Pt3 Se6 Te2 V1 (P3m1) by r2SCAN+D3(BJ) -> cell volume per atom 21.8 Å³/atom
Bi1 Li1 O6 Sc2 (R3), -0.75% (0001) biaxial strain by HSE06 -> cell volume per atom 11.8 Å³/atom
Au1 O7 S2 Ta1 (Cmcm) by MACE-MPA-0+D3(BJ) (machine-learned potential) -> cell volume per atom 14.6 Å³/atom
Ag5 Au1 Cu2 (Amm2) by r²SCAN -> cell volume per atom 16.0 Å³/atom
Al1 Ga1 P1 Ta6 (P6̄) by HSEsol -> cell volume per atom 16.3 Å³/atom
Al2 Pd1 (Fm3̄m), under 8 GPa by HSE06 -> cell volume per atom 16.1 Å³/atom
AlBiTe (Cmc21) by PET-OMat-S (machine-learned potential) -> cell volume per atom 34.7 Å³/atom
ordered Ag₄Al₁.₅Ga₁.₅ (Pm), Pm chemical order, 67% hetero-pairs by PBEsol -> cell volume per atom 16.4 Å³/atom
HfSiO4 (F-43m), +1.2% uniaxial strain along [110] by AM05 -> cell volume per atom 23.2 Å³/atom [measured: unstrained HfSiO4 (I41/amd): volume = 10.73 Å³/atom (diffraction)]
Ir1 Sc1 Si2 Ti1 (C2/m) by r²SCAN -> cell volume per atom 16.0 Å³/atom
Al6NP4As (P3m1), at 8 GPa by optB86b-vdW -> cell volume per atom 17.9 Å³/atom
cubic LaAlO₃ (Pm3̄m), +2% (001) biaxial strain by PBEsol -> cell volume per atom 11.0 Å³/atom [measured: unstrained LaAlO3 (Pm-3m): volume = 11.11 Å³/atom (diffraction)]